Calculated properties

DFT (PBEsol) predicts that LaCoH6 (space group R-3m) has a volume of 8.0 Å³ per atom.
TM gives L12 YPd3 (space group Pm-3m, cubic) a heat of formation of -0.80 eV atom⁻¹. Experiment gives it a formation enthalpy of -316 kJ/mol (give or take 0.067, by direct synthesis calorimetry).
r2SCAN+D3(BJ)+SOC predicts that Ti3Sn (space group Pmmn, orthorhombic) (in the unit cell of Ti3Al) has a DOS within ~0.2 eV of EF of 0.929 states/eV per atom.
HSE06 hybrid DFT gives MgHfIrAl (space group F-43m, cubic) a highest Gamma-point phonon wavenumber of the calculated cell of 370.8 cm^-1.
DFT (PBEsol) gives magnesium ditantalate (space group P42/mnm, tetragonal) (under uniaxial strain of -1.6% in the [110] direction) a volume of 11.3 Å³ per atom. Experimentally, unstrained MgTa2O6 (P42/mnm) has a volume of 11.38 Å³/atom (diffraction).
r2SCAN meta-GGA gives Cd2Zn2SSe3 (space group R3m, rhombohedral) a theoretical minimum vertical band gap of 1.108 eV.
HSE06 hybrid DFT predicts that BaCaZn2Si2 (space group P-3m1, trigonal) has a theoretical bandgap of 0.00 eV.
PET-OMat-S (machine-learned potential) predicts that Rb2Au6SiGe (space group R3m, rhombohedral) has a bulk modulus of 55 GPa.